Computed values

compound, space group, case, theory, remark, calculated VBM–CBM gap [eV], observed
Hf2ZrS3Se3, Cm, "2D sheet, 3L", HSE06@PBE, -, 1.40, -
(010)-oriented Ga3AlP2As2 surface, Cm, 3.9 Å slab, HSE06@PBE, -, 2.47, -
ordered In0.5Ga0.5N, P-4m2, -, PBE0, -, 1.82, "In0.5Ga0.5N (alloy, wurtzite, P63mc): band gap 1.75 eV (film, 295 K, optical absorption)"
ScSbSeTe2, -, sheet, DFT-HSE06, -, 1.00, -
Ti3CoPt2GeSi2, Amm2, -, WC, -, 0.00, -
HfSn2Se6, C2/m, -, optB88-vdW, doubtful: the gap is so narrow that the bands may be crossed or inverted, 0.08, -
B1 YN, -, -, DFT-HSE06, -, 1.13, band gap 1.5 eV
monoclinic AlGaO3, C2/m, "(100) surface, 11.8 Å film", HSE06@PBE, -, 5.08, "AlGaO3 (alloy, R-3c): band gap 6.45 eV (film, XPS energy-loss onset)"